Calculated properties

When 8H-SiC (P6₃mc, #186) (+1.6% biaxial strain parallel to (0001), zero out-of-plane strain) is calculated with PBE+D3(BJ), the calculated band gap is 1.73 eV. Measurements on unstrained SiC (8H, P63mc) find a band gap of 2.86 eV (indirect, exciton gap).
We ran DFT (PBE) on W₃Mo (R3̄m, #166) (biaxially strained by +3.6% in the (112̄0) plane) and found that its electronic density of states near the Fermi level (within about 0.2 eV) is 0.522 states/eV per atom, its average Fermi velocity is 7.033 10⁵ m/s, its ΔE vs. the undeformed cell is 58.75 meV/atom and its average in-plane stress (tensile positive) is 15.20 GPa.
We ran DFT (PBE) on HfZrGeO6 (P3m1) and found that its enthalpy of formation is -2.58 eV atom⁻¹.
When TiO₂ (Pnma, #62) (+0.75% shear deformation between [100] and [010]) is calculated with DFT (PBEsol) (remark: without LO-TO splitting), the ω_max(Γ) is 1008 cm⁻¹. In the lab, unstrained TiO2 (rutile, P42/mnm) shows a highest zone-centre phonon of 826 cm⁻¹ (Raman).